Q: What does r2SCAN-L give for a substitutional vanadium impurity at the Ta site in Ti-Ta-Co-Pt compound TiTaCo$_5$Pt (#25) (substituted fraction x = 1/4)?
A: The N(E) within ~0.4 eV of E$_F$ is 0.945 states/eV per atom.

Task: estimate the r2SCAN result for neutral antisite Au on the Pd sublattice (Au$_\text{Pd}$) in Pd-Au-Sn compound Pd$_2$AuSn$_4$ (#166) (cell size N$_{atoms}$ = 28).
Answer: N(E) within ~0.4 eV of E$_F$ 0.338 states/eV per atom

Task: estimate the optB88-vdW result for Hf2Pd2Te7Cl (Cm) (far pair).
Answer: N(E) within ~0.4 eV of E$_F$ 0.413 states/eV per atom

Task: estimate the HISS result for a neutral vacancy on the Nb sublattice (V$_\text{Nb}$) in NbTi$_3$Si$_3$Ge (#6) (cell size N$_{atoms}$ = 32) (remark: doubtful: the cell, or its vacuum, may be too small for this result).
Answer: N(E) within ~0.4 eV of E$_F$ 0.332 states/eV per atom

Task: estimate the PBEsol result for a substitutional Na impurity at the Al site (Na$_\text{Al}$) in purple plague (AuAl$_2$) (#225) (Na doping level: 12.5%).
Answer: N(E) within ~0.4 eV of E$_F$ 0.335 states/eV per atom

Task: estimate the OFR2 result for the Ti-Fe-Au compound Ti$_9$Fe$_2$Au$_{16}$ (#12) (long dopant–dopant distance).
Answer: N(E) within ~0.4 eV of E$_F$ 0.451 states/eV per atom

Task: estimate the PBEsol result for the Mg-Zr-Au-In compound MgZrAuIn (#216) (remark: doubtful: the average over energy may be far from the value at the Fermi level itself, and can even change the other way).
Answer: N(E) within ~0.4 eV of E$_F$ 0.666 states/eV per atom

Q: What does HSE06 give for Nb2PtSi2 (C2/m) (remark: doubtful: the average over energy may be far from the value at the Fermi level itself, and can even change the other way)?
A: The N(E) within ~0.4 eV of E$_F$ is 0.266 states/eV per atom.

Task: estimate the r2SCAN result for Mg2RhGa (P63/mmc).
Answer: N(E) within ~0.4 eV of E$_F$ 0.497 states/eV per atom

Task: estimate the r2SCAN result for the La-Ni-Au compound LaNi$_4$Au (#187).
Answer: N(E) within ~0.4 eV of E$_F$ 0.797 states/eV per atom, spin polarization around the Fermi energy -49.67 % and highest spin moment of any atom 0.415 μB

Q: What does PBEsol give for a neutral vacancy on the Rh sublattice (V$_\text{Rh}$) in Rh-Co-Ga compound RhCo$_4$Ga$_5$ (#123) (cell size N$_{atoms}$ = 40)?
A: The N(E) within ~0.4 eV of E$_F$ is 0.556 states/eV per atom, the spin polarization around the Fermi energy is 7.25 %, the cell spin magnetic moment is 2.928 μB and the highest spin moment of any atom is 0.379 μB.

Q: What does HISS+SOC give for LaNbSi$_3$ (lanthanum niobium silicide) (#194)?
A: The N(E) within ~0.4 eV of E$_F$ is 0.326 states/eV per atom.

Task: estimate the HSE06 result for a substitutional Ti impurity at the Zr site (Ti$_\text{Zr}$) (site 1 of 3) in HfZr$_3$Sn$_2$N$_2$ (hafnium zirconium tin nitride) (#156) (substituted fraction x = 1/12) (remark: doubtful).
Answer: N(E) within ~0.4 eV of E$_F$ 0.410 states/eV per atom

Task: estimate the PBEsol result for a neutral vacancy on the Ga sublattice (V$_\text{Ga}$) (4-fold site) in Sr-Au-Ga compound Sr$_2$Au$_3$Ga$_6$ (#157) (cell size N$_{atoms}$ = 33).
Answer: N(E) within ~0.4 eV of E$_F$ 0.435 states/eV per atom

Q: What does optB86b-vdW give for Heusler Co$_2$FeSi?
A: The N(E) within ~0.4 eV of E$_F$ is 1.165 states/eV per atom, the spin polarization around the Fermi energy is -67.00 % and the highest spin moment of any atom is 2.668 μB.
In the lab, it shows an ordered moment of 2.6 μB (L2_1 full Heusler, for Fe, 300 K, XMCD at L2).

Q: What does HSE06 give for Zr$_3$IrRhAuZn$_3$ (#143)?
A: The N(E) within ~0.4 eV of E$_F$ is 0.515 states/eV per atom.